First-principles data

Within PBEsol, Bi4CaMg5 (P-3m1, #164) (remark: without LO-TO splitting) is found to have a highest-frequency Γ mode without LO–TO splitting of 233 cm-1. nickel(II) tungstate (P2/c, #13) (-2% biaxial strain parallel to (001)) was studied in r2SCAN+rVV10 (remark: not the ground state), where its largest atomic spin magnetic moment equals 1.655 μ_B, its total energy per atom referenced to zero strain equals 8.470 meV per atom and its direction-averaged in-plane stress σ_ip (positive for tension) equals -6.631 GPa. When unstrained NiWO4 (P2/c) is measured, the ordered moment is 2.25 μB (single crystal, for Ni, single-crystal neutron diffraction). ZrAuGa2 (P4/mmm) was studied in SCAN, where its density of states within about 0.2 eV of the Fermi energy equals 0.324 states/eV per atom and its mean Fermi speed equals 7.182 10⁵ m/s. ZrCuAl (Imma) was studied in r2SCAN, where its lattice parameter a equals 5.159 Å, its lattice parameter b equals 5.244 Å, its c-axis lattice parameter equals 7.204 Å, its D_calc equals 6.194 g/cm³, its mean NN distance equals 2.714 Å and its average distance d_avg from Cu to the 6 nearest atoms equals 2.576 Å. AsNbPTa (Imm2, #44) was studied in PBEsol, where its polycrystalline transverse sound velocity equals 3.391 km s⁻¹ and its Debye temperature derived from elastic moduli equals 443.0 K. CsKMg4Rb2Sb4 (I4mm, #107) was studied in HSE06, where its calculated band gap E_g equals 1.64 eV. rock-salt sodium bromide ([110], [001] shear strain component = +2.25%) was studied in PBEsol, where its wavenumber of the lowest-lying optical phonon at the Brillouin zone centre (negative if imaginary) equals 137.1 cm-1. Within SevenNet-l3i5 (machine-learned potential), Al3Fe2Ru (P4/mmm, #123) is found to have an elastic stiffness c44 of 104.8 GPa, a ν_H of 0.286, a polycrystalline longitudinal sound velocity of 6.832 km s⁻¹, a polycrystalline transverse sound velocity of 3.740 km s⁻¹ and a Debye temperature derived from elastic moduli of 538.4 K. calcium zirconium oxide (R-3c, #167) was studied in rigid-ion Morse (force field), where its wavenumber of the lowest-lying optical phonon at the Brillouin zone centre (negative if imaginary) equals -102.5 cm-1. O6SSb2 (C2/c, #15) (-2.25% biaxial strain parallel to (010)) was studied in PBE0-1/3, where its calculated band gap E_g equals 5.63 eV. B2 iron monosilicide (+1% biaxial strain parallel to (110)) was studied in TM, where its total energy per atom referenced to zero strain equals 2.789 meV per atom and its direction-averaged in-plane stress σ_ip (positive for tension) equals 4.357 GPa. Within PET-OMAD-S (machine-learned potential), orthorhombic ZnSiN2 (Pna21) (+3.6% shear strain between [001] and [100]) is found to have a total energy per atom referenced to zero strain of 3.638 meV per atom and a shear stress of 3.192 GPa.